DFT results

At the MS-PBEl level, Ti4RuPd [P4/mmm] (under biaxial strain of -1% in the (001) plane) shows a volume of 15.5 Å³/atom.
According to PBEsol, ordered Sn0.25Si0.75 [P3m1] has a volume of 23.3 Å³/atom.
According to MACE-MPA-0 (machine-learned potential), NaAgO [Cmme] has a volume of 16.3 Å³/atom. In the lab, NaAgO (I-4m2) shows a volume of 17.37 Å³/atom (diffraction).
At the MACE-MPA-0 (machine-learned potential) level, ordered Mg2.5Cd0.5Pt2Au [I4/mmm] (at 10 GPa) shows a volume of 15.6 Å³/atom.
According to r2SCAN, SrBe2N2 [I4/mcm] has a volume of 11.9 Å³/atom. In the lab, it shows a volume of 11.93 Å³/atom (diffraction).
According to r2SCAN, Pb3HgSeTe3 [Amm2] has a volume of 33.7 Å³/atom.
At the PBEsol level, Cs2H2STe [Pm] shows a volume of 34.3 Å³/atom.
According to BEEF-vdW, Sr3SSe2 [P-3m1] has a volume of 30.6 Å³/atom.
According to TM, ordered Ge0.75Si0.25 [P3m1] has a volume of 21.5 Å³/atom.
At the r2SCAN level, MgLi2SnTe4 [I-4] (at 3 GPa) shows a volume of 30.0 Å³/atom.
According to r2SCAN+rVV10, ordered Sb2Te1.25S1.75 [Pm] has a volume of 29.2 Å³/atom.
According to PBEsol, Pb2MgSnTe4 [P4mm] has a volume of 31.2 Å³/atom.
At the r2SCAN+D3(BJ)-ATM level, MgVN2 [R-3m] shows a volume of 9.0 Å³/atom.
According to r2SCAN, NaGaIn2I6 [R-3] has a volume of 39.6 Å³/atom.
At the HSE06 level, cubic LaH2 shows a volume of 15.0 Å³/atom. In the lab, LaH2 (Fm-3m) shows a volume of 15.09 Å³/atom (diffraction).
At the HSE06+D3(BJ) level, ordered Ti0.5Zr0.5SSe [P-3m1] (at 6 GPa) shows a volume of 18.8 Å³/atom.